First-principles data

| Compound | Symmetry | System | Theory | Remark | Result | measured |
|---|---|---|---|---|---|---|
| L21 MnPd2In | - | - | DFT-LDA | - | D(E) averaged from about 0.2 eV below to about 0.2 eV above EF 0.488 states/eV per atom; ⟨vF⟩ 6.634 10⁵ m/s; spin polarization ratio near the Fermi energy -24.91 %; largest on-site spin moment 3.625 μB; magnetocrystalline anisotropy energy (MAE, easy axis positive) 0.000 meV/atom; magnetocrystalline anisotropy energy per unit volume (positive values favor an easy axis) 0.000 MJ/m³ | ordered moment = 4.3 μB (cubic, for Mn, 4.2 K) |
| Ag4Sn | R-3m | - | BEEF-vdW | - | D(E) averaged from about 0.2 eV below to about 0.2 eV above EF 0.286 states/eV per atom | - |
| Lu4SiSe3 | I4/mmm | constrained to the Y4SiSe3 lattice | DFT (PBEsol) | - | D(E) averaged from about 0.2 eV below to about 0.2 eV above EF 0.336 states/eV per atom | - |
| MnPt2Al | Cmmm | - | vdW-DF2 | not the ground state | D(E) averaged from about 0.2 eV below to about 0.2 eV above EF 0.399 states/eV per atom; ⟨vF⟩ 4.773 10⁵ m/s; spin polarization ratio near the Fermi energy -16.14 %; largest on-site spin moment 3.632 μB | - |
| AGSe | P3m1 | - | DFT (PBEsol) | - | D(E) averaged from about 0.2 eV below to about 0.2 eV above EF 0.117 states/eV per atom | - |
| Gd2MoO2 | I4/mmm | +2% axial strain in the [001] direction | r2SCAN meta-GGA | - | D(E) averaged from about 0.2 eV below to about 0.2 eV above EF 0.138 states/eV per atom; spin polarization ratio near the Fermi energy -52.98 %; largest on-site spin moment 6.784 μB | - |
| VTe3 | Cmcm | at p = 1 GPa | SG4 | - | D(E) averaged from about 0.2 eV below to about 0.2 eV above EF 0.514 states/eV per atom | - |
| Ba2Au2Zn | C2/m | (001) plane strained biaxially by -1.6% | HSE06 hybrid DFT | - | D(E) averaged from about 0.2 eV below to about 0.2 eV above EF 0.583 states/eV per atom | - |
| YFe2GeP | I4mm | +1.2% axial strain in the [110] direction | DFT (PBEsol) | - | D(E) averaged from about 0.2 eV below to about 0.2 eV above EF 0.565 states/eV per atom; E_strained − E_unstrained 1.615 meV/atom; uniaxial tensile stress (negative in compression) 3.157 GPa | - |
| Nb4W2CoCu | R-3m | - | r2SCAN meta-GGA | - | D(E) averaged from about 0.2 eV below to about 0.2 eV above EF 0.679 states/eV per atom; spin polarization ratio near the Fermi energy 25.52 %; modulus of rigidity (Hill average) 71.65 GPa; Hill-averaged Young's modulus 192.5 GPa; elastic modulus C11 305.9 GPa; elastic modulus C12 162.1 GPa | - |
| TaIr2In | P4/mmm | constrained to the TaCo2In lattice | PBEsol+SOC | - | D(E) averaged from about 0.2 eV below to about 0.2 eV above EF 1.076 states/eV per atom | - |
| Rh2CoPtAl4 | R-3m | (0001) plane strained biaxially by -1% | r2SCAN meta-GGA | - | D(E) averaged from about 0.2 eV below to about 0.2 eV above EF 0.216 states/eV per atom; spin polarization ratio near the Fermi energy 36.50 %; largest on-site spin moment 1.310 μB | - |
| Ga2AlN2As | Imm2 | - | r2SCAN meta-GGA | - | D(E) averaged from about 0.2 eV below to about 0.2 eV above EF 0.073 states/eV per atom | - |
| Mg3TaAu4 | P4/mmm | - | OFR2 | - | D(E) averaged from about 0.2 eV below to about 0.2 eV above EF 0.379 states/eV per atom | - |
| MnFe3Co2 | Pm | - | optB88-vdW | - | D(E) averaged from about 0.2 eV below to about 0.2 eV above EF 1.178 states/eV per atom; spin polarization ratio near the Fermi energy 11.59 %; largest on-site spin moment 2.479 μB | - |
| SrHgAs | P-6m2 | constrained to the SrAuAs lattice | r2SCAN meta-GGA | - | D(E) averaged from about 0.2 eV below to about 0.2 eV above EF 0.557 states/eV per atom; ⟨vF⟩ 5.244 10⁵ m/s; elastic modulus C11 89.86 GPa; elastic modulus C12 112.6 GPa; elastic modulus C13 38.18 GPa; elastic modulus C33 81.69 GPa | - |
| YbMn2Ge2 | I4/mmm | -0.8% biaxial strain in the (001) plane | LDA+SOC | not the ground state; 4f moments left out | D(E) averaged from about 0.2 eV below to about 0.2 eV above EF 0.725 states/eV per atom; largest on-site spin moment 2.327 μB; maximum on-site orbital magnetic moment (absolute value) 0.023 μB | YbMn2Ge2 (I4/mmm): ordered moment = 3.03 μB (for Mn, at 10 K, by neutron diffraction, on a powder) |
| CoNi2Si2 | I4/mmm | constrained to the WNi2Si2 lattice | r2SCAN meta-GGA | - | D(E) averaged from about 0.2 eV below to about 0.2 eV above EF 0.424 states/eV per atom; spin polarization ratio near the Fermi energy -9.28 %; largest on-site spin moment 1.943 μB | - |
| L12 TiCo3 | Pm-3m | -1.5% uniaxial strain along [111] | r2SCAN meta-GGA | doubtful | D(E) averaged from about 0.2 eV below to about 0.2 eV above EF 0.831 states/eV per atom; ⟨vF⟩ 2.819 10⁵ m/s; spin polarization ratio near the Fermi energy -92.01 %; largest on-site spin moment 1.269 μB; E_strained − E_unstrained 3.015 meV/atom; uniaxial tensile stress (negative in compression) -5.244 GPa | - |
| W5Ag3 | Cmm2 | - | optB86b-vdW | - | D(E) averaged from about 0.2 eV below to about 0.2 eV above EF 0.604 states/eV per atom | - |
| AlBiS | Cmc21 | -3% biaxial strain parallel to (001), zero out-of-plane strain | DFT-LDA | - | D(E) averaged from about 0.2 eV below to about 0.2 eV above EF 0.127 states/eV per atom | - |
| Fe4ZnGa3 | R-3m | uniaxial [1-100] strain of -2.4%, laterally clamped | HISS | - | D(E) averaged from about 0.2 eV below to about 0.2 eV above EF 0.194 states/eV per atom; spin polarization ratio near the Fermi energy -13.95 %; largest on-site spin moment 2.692 μB | - |
| AgCu2I4 | P-42m | (110) plane strained biaxially by +2% | PBEsol+D3(BJ) | - | D(E) averaged from about 0.2 eV below to about 0.2 eV above EF 0.850 states/eV per atom | - |
| CsCl-type PdCu | - | - | GW (G₀W₀@PBEsol) | - | D(E) averaged from about 0.2 eV below to about 0.2 eV above EF 1.126 states/eV per atom; ⟨vF⟩ 2.755 10⁵ m/s | - |